First-principles data

| compound | space group | case | theory | theoretical smallest direct gap [eV] | expt. |
|---|---|---|---|---|---|
| (100)-oriented ordered YSc0.5In0.5N2 surface | I4/mmm | 11.9 Å film | PBE0 | 1.921 | - |
| WSSe | C2/m | sheet, 1 layer | HSE06@PBE | 2.224 | WSSe (alloy, P63/mmc): optical gap = 1.77 eV (1 layer, micro-photoluminescence peak) |
| CdGa4As4S | R3m | (11-20) surface, 6.0 Å film | PBEsol | 0.629 | - |
| SnZnSSe | R3m | - | rVV10 | 0.866 | - |
| GaAl2As3 | - | film, in (100) orientation,, about 8 Å thick ({110} on the underlying cubic axes), with P for the outermost As | HSE06@PBE | 2.258 | - |
| 2H-WS2 | P6_3/mmc | two-dimensional crystal, 4 layers | HSE06@PBE | 2.344 | WS2 (P63/mmc): smallest direct gap = 1.97 eV (roughly, as the A exciton's energy, at an unstated temperature, by spectroscopic ellipsometry, on exfoliated multilayer flakes) |
| (001)-oriented InCl surface | Cmcm | 15.8 Å film | HSE06@PBE | 2.292 | - |
| ZnS | - | film, in (10-10) orientation,, about 13 Å thick | PBE | 2.184 | - |
| (101)-oriented InTe surface | I4/mcm | 5.4 Å film | HSEsol | 1.015 | bulk InTe (tetragonal TlSe-type, I4/mcm): band gap = 0.4 eV (77 K, scanning tunnelling spectroscopy) |
| 2H-PbI2 | P-3m1 | two-dimensional crystal, 2 layers | r2SCAN+rVV10 | 2.854 | bulk PbI2 (P-3m1): band gap = 2.55 eV |
| (11-20)-oriented ordered In0.4Ga0.6P surface | R3m | 5.9 Å film | LDA | 0.598 | In0.4Ga0.6P (alloy, F-43m): optical gap = 1.85 eV (continuous film 3-3.5 nm thick on GaP(111), ion-implanted and annealed, light absorption edge extrapolation) |
| galena (PbS) | Fm-3m | (110) surface, 14.6 Å film | HSE06 | 0.521 | bulk PbS (rocksalt, Fm-3m): smallest direct gap = 0.41 eV (300 K) |